Simulation summary

compound	symmetry	system	measured	functional	remark	formation energy [eV atom⁻¹]
Sr2CuO3	Immm	-	-	PBEsol	-	-2.2
Mn2FeCo3P3	Amm2	-	-	PBEsol	-	-0.7
Tl3AsSe3	R3m	-	-	PBEsol	-	-0.3
AlCrMnVO$_6$	No. 146	-	-	r²SCAN	doubtful: it includes the strain energy of another functional's geometry	-2.6
Ni$_5$Gd	No. 191	-	formation enthalpy = -165 kJ/mol (powder, direct synthesis calorimetry)	PBEsol	-	-0.3
Al$_3$P$_2$As	No. 21	-	-	MACE-MPA-0 (machine-learned potential)	-	-0.6
YIn2Ga3N6	P31m	-	-	PBEsol	-	-0.5
BiSb3Se2Te4	Pm	sheet, 1 layer	-	PET-OMat-S+D3(BJ) (machine-learned potential)	-	-0.1
CuPt-ordered In$_{0.5}$Al$_{0.5}$P	No. 160	-	-	PET-MAD-S 1.6 (machine-learned potential)	-	-0.5
ordered WNbSe$_{0.5}$S$_{1.5}$Te$_2$	No. 156	-	-	r2SCAN+rVV10+SOC	doubtful: it includes the strain energy of another functional's geometry	-0.6
ordered SrHf$_{0.5}$Zr$_{0.5}$O$_3$	No. 127	-	-	PBEsol	-	-3.5
rutile TiO$_2$	-	-	formation enthalpy = -945 kJ/mol (rutile, 298 K)	PBE	doubtful: it includes the strain energy of another functional's geometry	-3.0
BiLi$_9$Sb$_2$	No. 71	-	-	WC	doubtful: it includes the strain energy of another functional's geometry	-0.6
Al$_4$Tb	No. 74	-	-	r²SCAN	-	-0.4
PdZnAl4	I422	-	-	WC	doubtful: it includes the strain energy of another functional's geometry	-0.3
PdNiGeSi	Pmn21	-	-	PET-OMat-S (machine-learned potential)	-	-0.4
α-SnO	No. 129	-	formation enthalpy = -286 kJ/mol (tetragonal)	optB86b-vdW	doubtful: it includes the strain energy of another functional's geometry	-1.5
Ta$_3$Te$_2$S$_4$	-	2D slab	-	PBE	doubtful: it includes the strain energy of another functional's geometry	-0.8
Nb$_2$CN	No. 38	-	-	optB88-vdW	doubtful: it includes the strain energy of another functional's geometry	-0.8
SiSeS	No. 46	-	-	PBE+D3(BJ)	-	-0.6
Ti3Co2NiSi3	Amm2	-	-	RPBE	doubtful: it includes the strain energy of another functional's geometry	-0.7
cubic ZrOS	-	-	-	SevenNet-0+D3(BJ) (machine-learned potential)	-	-2.6
Y3ScPt4Bi4	P-43m	-	-	PET-OMat-S (machine-learned potential)	-	-1.0
SnGeBi4Se8	Cm	sheet, 1 layer	-	LDA	doubtful: it includes the strain energy of another functional's geometry	-0.3